First-principles data

At the r2SCAN level, β-Rb2C2O4(111) surface shows a VBM depth below vacuum of 4.91 eV.

At the r2SCAN level, Al2SiTe (C2/m) shows a volume per atom of 26.5 Å³ per atom.

According to r²SCAN+rVV10, the (111) surface of Cs2LiSbCl6 (Fm-3m) has a surface energy γ of 0.24 J/m^2.

According to r²SCAN, against HSE06's band edges, a P dopant on a S site (PS) in Er2ZnS4 (Pnma) (remark: 4f levels left out) has a deepest defect level measured from the nearest band edge of 1.32 eV and a dopant acceptor ionization energy E_A − E_V of 1.32 eV.

According to r²SCAN, without spin-orbit coupling, over all directions, Al2Se3 (Cc) has an electron effective mass of 0.26 m_e.

According to r²SCAN+rVV10, Zr2TaGe2(211) surface (P4/mbm) has a surface energy γ of 2.20 J/m^2.

At the r2SCAN level, Ca2MgP2 (Cmc21) shows a theoretical density of 2.35 g cm⁻³, an energy above the lowest-energy combination of other phases of -9 meV per atom and a cohesive energy of the solid of 3.78 eV per atom.

According to r2SCAN, the (110) surface of Gd2ZrO5 (Cmcm) has a VBM depth below vacuum of 5.64 eV.

According to r²SCAN+rVV10, Cu5(NH3)4(CN)6 (P21/c) has a volume per atom of 10.4 Å³ per atom. Measurements on it find a volume of 11.46 Å³/atom (295 K, diffraction).

According to r2SCAN, the (20-23) surface of dhcp La (P63/mmc) has a surface energy γ of 0.78 J/m^2.

At the the study of a defect (r²SCAN, against HSE06's band edges) level, a P interstitial defect (P_{i}) in K2Zn2O3 (P21/c) shows a defect formation energy E_f (E_F at midgap, most favorable chemical potentials) of 5.91 eV.

According to HSE06, Al2SeO6 (P42/mnm) has a computed smallest direct band-gap energy E_g,dir of 3.77 eV, a computed fundamental gap including spin–orbit effects of 3.77 eV, a theoretical density of 4.80 g cm⁻³ and an energy above the lowest-energy combination of other phases of 58 meV per atom.